Computed values

trinickel tellurate (#146)
functional: r2SCAN
remark: not the ground state; without LO-TO splitting
top optical phonon: 652 cm⁻¹
observed: highest zone-centre phonon = 693 cm⁻¹ (single crystal, 4 K, polarized Raman)

4H-strontium manganese trioxide, uniaxial [1-100] strain of +2.4%, laterally clamped
functional: PBEsol
remark: not the ground state
largest spin moment on one atom: 2.651 μB
energy relative to the unstrained cell: 4.467 meV/atom
uniaxial stress, positive in tension: 5.371 GPa
observed: unstrained SrMnO3 (cubic, Pm-3m): ordered moment = 2.6 μB (for Mn, 77 K)

lanthanum gallium oxide (#140)
functional: PBE
volume: 12.1 Å³ per atom
observed: LaGaO3 (Pnma): volume = 11.74 Å³/atom (diffraction)

ordered Ba0.5Sr0.5HfO3 (#123)
functional: PBE
mean electron mass: 0.49 electron masses

spinel CdGa2O4 (Fd-3m), +1% biaxial strain in the (001) plane
functional: MACE-MPA-0 (machine-learned potential)
volume: 11.9 Å³ per atom

CuAsC2O6 (#148)
functional: SevenNet-0 (machine-learned potential)
remark: without LO-TO splitting
top optical phonon: 1303 cm⁻¹

Cu2Al3 (P-3m1)
functional: r2SCAN
volume: 14.5 Å³ per atom

NdFe2In9 (#191)
functional: PBE
lattice constant a: 9.119 Å
lattice constant c: 3.877 Å

ordered Zr0.5Ti0.5VO4 (#21), uniaxial [100] strain of -1.5%, laterally clamped
functional: r2SCAN
net moment: 0.17 μB per atom

MgMn2Se3 (Cmcm), +3% biaxial strain in the (001) plane
functional: PBE
longest distance from Se to its first shell of neighbours: 2.796 Å
strain normal to the (001) plane: -1.803 %

NbTi2O6 (#21)
functional: PBE
theoretical band gap: 0.00 eV

wurtzite cadmium(II) selenide (#186)
functional: PBE
lowest optical phonon at the zone centre (negative if imaginary): 34.67 cm⁻¹

ordered GaP0.75As0.25 (#38), uniaxial [100] strain of +0.75%
functional: LDA
theoretical band gap: 1.23 eV
observed: GaP0.75As0.25 (alloy, F-43m): band gap = 2.12 eV (300 K, indirect, single-crystal epitaxial film, optical measurement)

Ba3Ti2SnO9 (#65), at 10 GPa
functional: PBE
volume: 12.8 Å³ per atom

ordered GaP0.6As0.4 (#44), constrained to the In5P3As2 lattice
functional: PBEsol
remark: doubtful
shear modulus (Hill average): 33.15 GPa
Young's modulus (Hill average): 65.11 GPa
Poisson's ratio (Hill average): -0.018
longitudinal speed of sound in a polycrystal: 4.190 km/s
transverse speed of sound in a polycrystal: 2.989 km/s
elastic Debye temperature: 323.3 K

Sr2CrSnO6 (#225)
functional: LDA
density of states within about 0.2 eV of the Fermi level: 0.426 states/eV per atom
spin polarisation near the Fermi level: 100 %
largest spin moment on one atom: 1.858 μB